## CdZn4SSe4 (I-4m2)
r2SCAN results
average volume per atom: 23.2 Å3/atom

## Cs$_{2}$GeTe$_{2}$ (#72)
HSE06 results
average volume per atom: 47.3 Å3/atom

## CoPt$_{2}$Cu (#123)
PBEsol results
average volume per atom: 13.1 Å3/atom

## Fe3Si (Fm-3m), -1.5% uniaxial strain along [111]
r2SCAN results
remark: doubtful
average volume per atom: 11.0 Å3/atom
expt.: unstrained Fe3Si (Fm-3m): volume = 11.34 Å³/atom (diffraction)